DFT results

[HSE06+D3] F2GeH3N in Cm: volume = 12 Å³ per atom
[r2SCAN] GaTcZr in Imma: energy of formation = -0.5 eV per atom
[HSE06] F3PbTl in R3c: net moment = 0.0 μB per atom
[r2SCAN] N3NbO2Ti2 in Cmcm: electronic permittivity by r2SCAN = 9.30
[r²SCAN+rVV10] Pd5Se2Tl3 in I4/mmm: net moment = 0.0 μB per atom
[r2SCAN] As2Cu2LiY in P-3m1, non-spin-polarized: energy of formation = -0.8 eV per atom
[r2SCAN] chalcopyrite copper gallium telluride: energy of formation = -0.3 eV per atom [experiment: formation enthalpy -168.2 kJ/mol]
[r²SCAN+U+rVV10, averaged at 300 K] LaCrO3 in R-3c: mean hole mass = 4.24 mₑ
[r²SCAN+rVV10] O5SeTi in Pnma: calculated band gap = 3.6 eV
[PBEsol] Ca8Si19O40F12 in P1: electronic permittivity = 2.41, lowest optical vibration at Γ = 22 cm⁻¹, highest vibration at Γ, with the longitudinal shift = 1207 cm⁻¹
[PBEsol] InNaPd2 in I4/mmm: density = 8.70 g/cm³, states at Fermi level = 0.25 per eV per atom
[r²SCAN with spin-orbit coupling, by independent particles and with the shift to HSE06's gap, at long wavelengths] CdCsSe3Y in Cmcm, gap: HSE06, wavelength: 589, thickness: 500: long-wave refractive index by independent particles with spin-orbit coupling = 2.28, long-wave birefringence by independent particles with spin-orbit coupling = 0.127
[HSE06] NaCu2VS4 in P-42m: calculated least direct gap = 2.18 eV
[r²SCAN+rVV10] cesium monoantimonide (CsSb) in P212121: field gradient Vzz at Sb = -43.99 10²¹ V/m², asymmetry η of the gradient at Sb = 0.51, frequency of ¹²¹Sb's highest NQR line = 165.5 MHz
[r²SCAN+rVV10] Li3Se4TiTl in R3m: net moment = 0.0 μB per atom
[r²SCAN+U] potassium hexafluorocobaltate(III) (K3CoF6) in Fm-3m: calculated least direct gap = 3.95 eV
[r2SCAN] SrLaO2 in P4/nmm: net moment = 0.0 μB per atom
[HSE06] CsF5Hf in P4/mmm: calculated band gap = 8.7 eV
[HSE06] N3PTi in Cc: calculated least direct gap = 3.46 eV
[optB86b-vdW] InGaS3 in R3m: calculated band gap = 0.9 eV [experiment: InGaS3 (P61): band gap 2.73 eV (imaging spectroscopic ellipsometry)]
[HSE06] CuPt-ordered InAlP2 in R3m: calculated band gap = 2.0 eV [experiment: In0.5Al0.5P (zincblende random alloy, F-43m): smallest direct gap 2.6 eV (film, low-temperature optical absorption)]
[r²SCAN+rVV10] CdHg4Se5 in I-4m2: net moment = 0.0 μB per atom
[r²SCAN with independent particles and HSE06's gap] γ-lithium metaborate, gap: HSE06, wavelength: 589, thickness: 500: spread of the onset of absorption between polarisations = 0.15 eV, absorption coefficient at 589 nm = 0.00 per μm, electronic permittivity by independent particles = 2.72, Abbe number = 105.7
[r²SCAN, of the electrons alone, at long wavelengths] PtSe4Zr in P2/c: birefringence = 1.247, refractive index = 3.610